Computed values

* CaFeSi2O6 (space group C2/c), +2% biaxial strain in the (100) plane: GGA-PBEsol lattice parameter a 9.845 angstrom, cell parameter along the b axis 9.012 angstrom, cell parameter along the c axis 5.283 angstrom, ρ 3.641 g cm⁻³, average nearest-neighbor distance 1.743 angstrom, minimum distance from O to its nearest neighbors 1.602 angstrom [experimental value: CaFeSi2O6 (C2/c): a = 9.843, b = 9.007, c = 5.24 Å (1.4 K, powder neutron diffraction, on the paper's own axes); unstrained CaFeSi2O6 (hedenbergite, C2/c): density = 3.56 g/cm³ (from specific gravity)]
* GaB₃N₂P₂ (space group P3m1): GGA-PBEsol lattice parameter a 3.046 angstrom, cell parameter along the c axis 10.11 angstrom, ρ 3.929 g cm⁻³, average nearest-neighbor distance 1.799 angstrom
* Sn₄S₅Se₂Te (space group Cm), +2.25% biaxial strain in the (001) plane: r²SCAN lattice parameter a 13.35 angstrom, cell parameter along the b axis 7.783 angstrom, cell parameter along the c axis 7.581 angstrom, ρ 4.744 g cm⁻³, average nearest-neighbor distance 2.646 angstrom, minimum distance from Sn to its nearest neighbors 2.579 angstrom
* Ag₂FeF₄ (space group P4₁22): PBE+U lattice parameter a 7.159 angstrom, cell parameter along the c axis 8.574 angstrom
* HfW₂TiO₈ (space group Cmm2), -0.75% biaxial strain in the (001) plane: GGA-PBE lattice parameter a 6.807 angstrom, cell parameter along the b axis 6.827 angstrom, cell parameter along the c axis 5.981 angstrom, ρ 8.628 g cm⁻³, average nearest-neighbor distance 1.985 angstrom, minimum distance from Ti to its nearest neighbors 1.980 angstrom
* In₅GaTe₂Se₄ (space group P3m1), +2.4% biaxial strain in the (0001) plane: PBE+D3(BJ) lattice parameter a 4.192 angstrom, cell parameter along the c axis 24.53 angstrom, ρ 5.404 g cm⁻³, average nearest-neighbor distance 2.717 angstrom, minimum distance from Ga to its nearest neighbors 2.612 angstrom, longest Ga bond length in the first coordination shell 2.643 angstrom
* NiAl₂ (space group Immm): GGA-PBE lattice parameter a 3.108 angstrom, cell parameter along the b axis 3.263 angstrom, cell parameter along the c axis 7.994 angstrom, ρ 4.614 g cm⁻³, average nearest-neighbor distance 2.551 angstrom, minimum distance from Ni to its nearest neighbors 2.585 angstrom
* LaPdGa₂ (space group Cmmm), -3% uniaxial strain along [001]: GGA-PBE lattice parameter a 4.379 angstrom, cell parameter along the b axis 18.65 angstrom, cell parameter along the c axis 4.206 angstrom, ρ 7.440 g cm⁻³, average nearest-neighbor distance 2.733 angstrom, minimum distance from Ga to its nearest neighbors 2.533 angstrom
* ScInO₃ (space group R32), +0.8% uniaxial strain along [11-20]: GGA-PBEsol lattice parameter a 5.406 angstrom, cell parameter along the c axis 14.43 angstrom, ρ 5.636 g cm⁻³, average nearest-neighbor distance 2.096 angstrom, minimum distance from O to its nearest neighbors 2.069 angstrom, longest O bond length in the first coordination shell 2.278 angstrom
* CoNi₄B₂Si (space group I4/mcm): GGA-PBE lattice parameter a 5.488 angstrom, cell parameter along the c axis 10.05 angstrom
* Sc2InGaO6 (space group P-3m1): GGA-PBE lattice parameter a 3.393 angstrom, cell parameter along the c axis 12.56 angstrom, ρ 4.910 g cm⁻³, average nearest-neighbor distance 2.081 angstrom
* Co₂ZrSnH₆ (space group Amm2), +0.8% biaxial strain in the (001) plane: GGA-PBEsol lattice parameter a 4.530 angstrom, cell parameter along the b axis 3.418 angstrom, cell parameter along the c axis 11.00 angstrom, ρ 6.510 g cm⁻³, average nearest-neighbor distance 1.723 angstrom, minimum distance from H to its nearest neighbors 1.545 angstrom